Computed values

PBEsol+U run on Ag3C2O8 (space group P21/c) (remark: without LO-TO splitting) finished: highest phonon wavenumber at q = 0 (without LO–TO splitting) = 1493 1/cm
r²SCAN run on BaLa2O4 (space group Cmcm) (remark: without LO-TO splitting) finished: highest phonon wavenumber at q = 0 (without LO–TO splitting) = 516 1/cm
r2SCAN+rVV10 run on CsIn7S9 (space group Pmmn) (remark: without LO-TO splitting) finished: highest phonon wavenumber at q = 0 (without LO–TO splitting) = 359 1/cm
r2SCAN+rVV10 run on VP2S6 (space group P1) (remark: without LO-TO splitting) finished: highest phonon wavenumber at q = 0 (without LO–TO splitting) = 587 1/cm
r²SCAN run on ClN3Pb (space group P21/m) (remark: without LO-TO splitting) finished: highest phonon wavenumber at q = 0 (without LO–TO splitting) = 2096 1/cm
r²SCAN run on AlC2Ta3 MAX phase (remark: without LO-TO splitting) finished: highest phonon wavenumber at q = 0 (without LO–TO splitting) = 697 1/cm
r²SCAN run on Hf(SO4)2 (space group Pnma) (remark: without LO-TO splitting) finished: highest phonon wavenumber at q = 0 (without LO–TO splitting) = 1363 1/cm
r²SCAN run on AsNiSc (space group F-43m) (remark: without LO-TO splitting) finished: highest phonon wavenumber at q = 0 (without LO–TO splitting) = 267 1/cm
r2SCAN+U run on GdMoO6Sr2 (space group P21/c) (remark: without LO-TO splitting) finished: highest phonon wavenumber at q = 0 (without LO–TO splitting) = 769 1/cm
r²SCAN run on CoGaMn2 (space group Imm2) (remark: without LO-TO splitting) finished: highest phonon wavenumber at q = 0 (without LO–TO splitting) = 277 1/cm
r²SCAN run on Ca5F2N4Nb (space group Amm2) (remark: has imaginary modes; without LO-TO splitting) finished: highest phonon wavenumber at q = 0 (without LO–TO splitting) = 767 1/cm
r2SCAN+U run on As2Fe2K2O9 (space group Pnma) (remark: without LO-TO splitting) finished: highest phonon wavenumber at q = 0 (without LO–TO splitting) = 945 1/cm
r²SCAN run on Ca3O6Ru (space group P21/c) (remark: without LO-TO splitting) finished: highest phonon wavenumber at q = 0 (without LO–TO splitting) = 723 1/cm
r²SCAN run on anosovite-type N5Ta3 (remark: without LO-TO splitting) finished: highest phonon wavenumber at q = 0 (without LO–TO splitting) = 898 1/cm; vs lab value: N5Ta3 (orthorhombic N5Ta3, Cmcm): highest zone-centre phonon = 910 cm⁻¹ (film, 300 K, Raman spectroscopy)
r²SCAN run on GaMnS7Sm3 (space group P63) (remark: without LO-TO splitting) finished: highest phonon wavenumber at q = 0 (without LO–TO splitting) = 384 1/cm
r2SCAN+U run on Cs2H4O20P6U3 (space group C2/m) (remark: has imaginary modes; without LO-TO splitting) finished: highest phonon wavenumber at q = 0 (without LO–TO splitting) = 2474 1/cm